At the r²SCAN+SOC level, In<sub>4</sub>MgPd<sub>2</sub>Sr (#71) shows a cell volume per atom of 23.1 Å³ per atom.
According to r²SCAN, CoMo<sub>2</sub>Ti (#44) has a cell volume per atom of 14.6 Å³ per atom.
At the r²SCAN+D3(BJ)-ATM level, AgMg<sub>2</sub>Ti<sub>3</sub> (#123) (remark: doubtful) shows a cell volume per atom of 18.4 Å³ per atom.
At the r²SCAN+D3(BJ) level, Br<sub>2</sub>OS (#11) shows a cell volume per atom of 26.8 Å³ per atom.
According to vdW-DF, Cl<sub>6</sub>HgPt (#12) (-3% uniaxial strain along [001]) has a cell volume per atom of 26.7 Å³ per atom.
At the HSE06 level, Ag<sub>2</sub>CaMg<sub>2</sub> (#139) shows a cell volume per atom of 23.9 Å³ per atom.
According to r²SCAN, RbInBr3 (Imm2) has a cell volume per atom of 41.5 Å³ per atom.
At the SOGGA11 level, rocksaline MgMoN<sub>2</sub> shows a cell volume per atom of 9.6 Å³ per atom. In experiments on it, the volume is 9.68 Å³/atom (298 K, diffraction).
According to SevenNet-l3i5+D3(BJ) (machine-learned potential), HfS<sub>2</sub> (#166) (+0.5% uniaxial strain along [0001]) has a cell volume per atom of 22.2 Å³ per atom.
According to PBEsol, Fe3GaAl2 (P4/mmm) (-2.4% biaxial strain in the (001) plane) has a cell volume per atom of 11.3 Å³ per atom.
At the r²SCAN level, BaCa<sub>2</sub>PSb (#99) shows a cell volume per atom of 38.3 Å³ per atom.
According to vdW-DF-cx, AuTa (#65) has a cell volume per atom of 17.1 Å³ per atom.